1. orthorhombic Ca$_{3}$Fe$_{2}$O$_{5}$ in Immm, no. 71: DFT-r2SCAN net moment 0.00 μB/atom
2. Rb3CsCl3I in Pm-3m, +1% uniaxial strain along [110]: DFT (LDA) calculated band gap 4.37 eV
3. tetragonal SrO in P4/nmm, no. 129: DFT-HSE06 calculated smallest direct gap 5.016 eV; vs observed: SrO (NaCl type, Fm-3m): smallest direct gap = 5.79 eV (single crystal, 2 K, direct gap at X point)
4. bcc Mg: PET-OMat-S (machine-learned potential) volume 22.6 Å³/atom; vs observed: Mg (P63/mmc): volume = 23.79 Å³/atom (diffraction)